Calculated properties

* ordered In0.5Ga0.5S, 2D sheet, -0.5% uniaxial strain along the shortest lattice vector: PBE (remark: doubtful) hole conductivity effective mass (directional harmonic mean) 3.300 m_e
* NbV3O8 (Cmmm): PET-OMat-S (machine-learned potential) atomic volume 10.9 Å³/atom
* tetragonal AlGa2As3 (I-4m2): PBEsol atomic volume 23.0 Å³/atom
* wurtzite aluminum nitride, uniaxial strain ∥ [11-20]: -4.5%: PBE hole conductivity effective mass (directional harmonic mean) 0.789 m_e, E_strained − E_unstrained 23.60 meV atom⁻¹, uniaxial stress (+ tensile, − compressive) -16.10 GPa
* W2SSe3 (Pmn21): PBE+D3(BJ) (remark: doubtful) m_e* 0.46 m_e
* hexagonal close-packed zirconium, under biaxial strain of +1.5% in the (10-10) plane: r²SCAN (remark: doubtful) average v_F 3.341 10⁵ m/s, E_strained − E_unstrained 5.382 meV atom⁻¹
* Zn3SnSSe2Te (Pmm2): PBEsol DOS within ~0.2 eV of E_F 0.207 states/eV per atom
* trigonal TiO2 (titania) (P3221): GFN1-xTB (tight binding) atomic volume 17.0 Å³/atom; vs measured: TiO2 (P42/mnm): volume 10.39 Å³/atom (300 K, diffraction)